Simulation summary

formula, space group, functional, result, experiment
B2O3, I4122, r2SCAN, enthalpy of formation -2.50 eV/atom, B2O3 (phase not stated): formation enthalpy = -1263.6 kJ/mol (298 K)
ThSe2, Pnma, PBE, atomic volume 25.8 Å³/atom, volume = 25.41 Å³/atom (diffraction)